Calculated properties

Within DFT (PBE), Mg₃ZnO₄ in Pmmm, orthorhombic is found to have an electron effective mass of 0.30 m_e.
Within HSE06@PBE, HfF2I2 in Cmmm (at 1 GPa) is found to have a calculated smallest direct gap of 2.886 eV.
FeTa₂VO₈ in Imm2, orthorhombic was studied in PBE+U, where its formation energy equals -2.86 eV/atom.
KFeSe₂ in C2/c, monoclinic (+2% biaxial (001) strain at constant perpendicular cell length) was studied in r2SCAN meta-GGA, where its magnetic moment equals 0.00 μB/atom.
Within HSE06@PBE, WO3 in P4/nmm (-1.5% biaxial strain in the (110) plane) is found to have a calculated band gap of 2.20 eV. As measured, unstrained WO3 (phase not stated) has a band gap of 2.7 eV (indirect, approximate).
Sr₄Mn₂O₇ in Cmce, orthorhombic was studied in PBE+U, where its volume equals 14.7 Å³/atom.
Within SevenNet-l3i5 (machine-learned potential), MgZn₃Cd₂O₆ in Cm, monoclinic (-1% (100) biaxial strain) is found to have a volume of 13.7 Å³/atom.
Within DFT (PBE), Mg₃O₂S in P-3m1, trigonal is found to have an electron effective mass of 0.28 m_e.
AlW2Mo3 in Pm (+2% biaxial strain in the (100) plane, other dimensions held) was studied in TPSS, where its density of states within about 0.2 eV of the Fermi level equals 0.568 states/eV per atom.
CoNi₃Si₂ in Pmc2₁, orthorhombic was studied in r2SCAN meta-GGA, where its lattice constant a equals 3.648 Å, its lattice constant b equals 7.003 Å, its lattice constant c equals 4.969 Å, its density equals 7.618 g/cm³, its mean distance to the nearest neighbour equals 2.285 Å and its shortest distance from Co to its first shell of neighbours equals 2.303 Å.
Within SevenNet-0 (machine-learned potential), Ca₂Al₃As₃ in P4mm, tetragonal is found to have a shear modulus (Hill average) of 6.84 GPa, a Young's modulus (Hill average) of 19.65 GPa, an elastic constant C11 of 64.54 GPa, an elastic constant C12 of 44.85 GPa, an elastic constant C13 of 42.49 GPa and an elastic constant C33 of 72.01 GPa.
Within DFT (PBE), Ga₂NP in P-4m2, tetragonal ([100] axis strained uniaxially by -3.6%) is found to have an energy relative to the unstrained cell of 12.00 meV/atom and a uniaxial stress, positive in tension of -6.833 GPa.
Pb2Se2VO8Cl in P21 (+1.5% shear strain between [010] and [100]) was studied in PET-OMat-S (machine-learned potential), where its energy relative to the unstrained cell equals 0.305 meV/atom and its shear stress equals 0.375 GPa.
In₃Al₃AsSb₅ in P3m1, trigonal was studied in PET-MAD-S 1.6 (machine-learned potential), where its volume equals 31.0 Å³/atom.
L10-ordered iron platinum (-0.5% (001) biaxial strain) was studied in DFT (PBE) (remark: without LO-TO splitting), where its highest zone-center phonon equals 232 cm-1.
Within revPBE, Ag (elemental silver) (remark: doubtful: it includes the strain energy of another functional's geometry) is found to have an energy relative to the P63/mmc structure of 1.76 meV/atom.
AlB₃N₂P₂ in P3m1, trigonal was studied in DFT-LDA, where its volume equals 11.3 Å³/atom.
GaAlN₂ in P3m1, trigonal was studied in DFT-LDA (remark: doubtful: it includes the strain energy of another functional's geometry), where its formation energy equals -1.28 eV/atom.
Within DFT (PBE), delafossite CuRhO₂ in R-3m, rhombohedral (+3.6% (0001) biaxial strain) is found to have a lattice constant a of 3.235 Å, a lattice constant c of 16.70 Å, a density of 6.532 g/cm³, a mean distance to the nearest neighbour of 1.905 Å, a shortest distance from O to its first shell of neighbours of 1.843 Å and a longest distance from O to its first shell of neighbours of 2.091 Å. In the lab, unstrained CuRhO2 (R-3m) shows a = 3.08, c = 17.09 Å.
TaSbO₅ in Pm, monoclinic (-1.5% (001) biaxial strain) was studied in SevenNet-l3i5 (machine-learned potential) (remark: doubtful), where its energy relative to the unstrained cell equals 7.919 meV/atom and its mean in-plane stress, positive in tension equals -5.702 GPa.
Within r2SCAN meta-GGA, K₂YAgBr₆ in Fm-3m, cubic is found to have a formation energy of -1.83 eV/atom.
Within DFT (PBEsol), In₂GaAlS₆ in R3, rhombohedral is found to have an electron effective mass of 0.11 m_e.
Within LDA (VWN), Ru3HgC in Pm-3m (on the lattice of Fe3HgC) is found to have a density of states within about 0.2 eV of the Fermi level of 1.107 states/eV per atom.
Within RPBE, IrCuAl6 in P-6m2 is found to have a formation energy of -0.29 eV/atom.